Simulation summary

HSEsol+SOC gives Ga1 In2 Mg6 (10-10) (P-62m, no. 189) (13.9 Å thick film) (remark: doubtful: the k-mesh, or the interpolation on it, may be too coarse) a density of states within about 0.2 eV of the Fermi level of 0.239 states/eV per atom.
PBEsol+D3(BJ) predicts that the Br(Se) defect (next to 2 Bi and 1 Sb) in Bi1 Sb1 Se2 Te1 (P-1, no. 2) (1 out of 12) has a theoretical widest gap near the Fermi level of 0.586 eV and a theoretical gap between filled and empty levels of 0.000 eV. In experiments on undoped Bi1 Sb1 Se2 Te1 (alloy, R-3m), the band gap is 0.26 eV (5 K, onset of infrared transmittance).
GGA-PBEsol gives Ag1 Cu1 Ni1 Sn1 (10-10) (R-3m, no. 166) (3.8 Å thick film) a work function of 4.11 eV.
r²SCAN predicts that the (010) surface of La5NS4 (R-3m) (7.9 Å film) has a surface energy of 1.06 J/m².
GGA-PBEsol gives B1 Ni2 Pt1 (Cmcm, no. 63) an elastic Debye temperature of 352.4 K.
r²SCAN gives Ni2 Pd1 S4 (I41/amd, no. 141) a density of states within about 0.4 eV of the Fermi level of 0.541 states/eV per atom.
SCAN+rVV10 gives Au1 Pd2 Zr1 (100) (I4/mmm, no. 139) (4.0 Å thick film) a density of states within about 0.2 eV of the Fermi level of 0.987 states/eV per atom.
r²SCAN predicts that F2 H3 K5 (010) (C2/m, no. 12) (3.8 Å thick film) has a distance between the film's outermost nuclei of 2.395 Å and a shortest distance between two atoms of 2.488 Å.
r²SCAN+D3(BJ) gives Ca2 F8 Rh1 (001) (C2/m, no. 12) (8.5 Å thick film) a surface energy of 0.62 J/m².
r²SCAN+rVV10 predicts that Mo1 Ta4 (10-11) (R-3m, no. 166) (11.5 Å thick film) has a density of states within about 0.2 eV of the Fermi level of 0.973 states/eV per atom.
r²SCAN gives the Vac(Ba)[0] defect (next to 6 Au, 1 Ba and 6 Ge) in Au5 Ba4 Ge3 (Cm, no. 8) (36-atom supercell, elemental reference states) a formation energy of 3.07 eV.
DD-r²SCANH gives the Ca(Mg) defect (site 2 of 2) in Mg2 O6 W1 Zn1 (R3, no. 146) (1 out of 8) a theoretical widest gap near the Fermi level of 5.476 eV and a theoretical gap between filled and empty levels of 5.476 eV.
rVV10 gives In7GaTe3Se5 (P3m1) a theoretical gap between filled and empty levels of 0.048 eV.
PET-OMat-S (machine-learned potential) gives Fe2CoPd3 (P4/mmm) a volume of 13.6 Å³ per atom.
r²SCAN predicts that Mn substituting for Mg in Mg3Pd2Ag3 (P-62m) (1 in 9) has a density of states within about 0.4 eV of the Fermi level of 0.321 states/eV per atom, a spin polarisation near the Fermi level of -3.53 %, a net spin moment of the cell of 4.494 μB and a largest spin moment on one atom of 4.322 μB.
SG4 predicts that the In(Ge) defect in As2 Ge1 Te4 (R-3m, no. 166) (1 out of 4) (remark: doubtful: it includes the strain energy of another functional's geometry) has a substitution energy of -0.10 eV.
HSEsol gives Cd1 Cu2 Ge1 S1 Se3 (010) (Cm, no. 8) (16.0 Å thick film) a theoretical band gap of 1.46 eV.
GGA-PBEsol predicts that V5FeC2 (Pmn21) has a formation energy of -0.34 eV per atom.
r²SCAN+SOC gives Hf3 N7 Ti4 (R-3m, no. 166) a density of states within about 0.4 eV of the Fermi level of 0.360 states/eV per atom.
HSE06 predicts that the Ag(Cu) defect (next to 2 Cu) in Cu3 La3 Ni1 (P-1, no. 2) (1 out of 12) has a density of states within about 0.4 eV of the Fermi level of 0.570 states/eV per atom.
OFR2 gives the Re(Zn) defect in Te1 Zn1 (F-43m, no. 216) (1 out of 16) (remark: doubtful: it includes the strain energy of another functional's geometry) a substitution energy of 4.58 eV.
TM predicts that Al3 Ru1 (001) (P42/mnm, no. 136) (9.8 Å thick film) has a surface energy of 2.32 J/m².
vdW-DF predicts that In6 Sc5 Ti1 (001) (Immm, no. 71) (13.3 Å thick film) has a magnetic moment of 0.14 μB per atom.
r²SCAN gives the Vac(O)[0] defect (site 1 of 3) in keatite (SiO2) (36-atom simulation cell, Si-rich chemical potentials) a formation energy of 1.27 eV.
HSE06 gives Pd2 Ti1 Zn1 (I4/mmm, no. 139) (remark: doubtful: the average over energy may be far from the value at the Fermi level itself, and can even change the other way) a density of states within about 0.4 eV of the Fermi level of 0.395 states/eV per atom.
r²SCAN+rVV10 gives Ba3 Cr2 Nb1 O9 (P-3m1, no. 164) a density of states within about 0.4 eV of the Fermi level of 0.398 states/eV per atom and a largest spin moment on one atom of 2.145 μB.
r²SCAN+D3(BJ)-ATM+SOC predicts that Au1 Pd2 Zr2 (001) (Cmcm, no. 63) (7.3 Å thick film) has a density of states within about 0.2 eV of the Fermi level of 0.704 states/eV per atom.
r²SCAN+SOC gives the Nb(Al)[0] defect in Al1 Nb8 (Fmmm, no. 69) (cell size N_atoms = 36) a density of states within about 0.4 eV of the Fermi level of 1.089 states/eV per atom.
HISS gives the (100) surface of CaPdAuAg (I-4m2) (6.3 Å film) a work function of 3.44 eV.
optPBE-vdW predicts that the Ge(Si) defect in Cu1 Si1 Y1 (P63/mmc, no. 194) (1 out of 8) has a density of states within about 0.4 eV of the Fermi level of 0.459 states/eV per atom.
MACE-MPA-0 (machine-learned potential) predicts that Co1 Cr1 Ti2 (Fm-3m, no. 225) (remark: without LO-TO splitting) has a highest zone-center phonon of 261 cm⁻¹.
LDA predicts that alpha-NiMoO4 (C2/m) has a largest spin moment on one atom of 1.444 μB. Measurements on it find an ordered moment of 1.62 μB (for Ni, 1.5 K, neutron powder diffraction).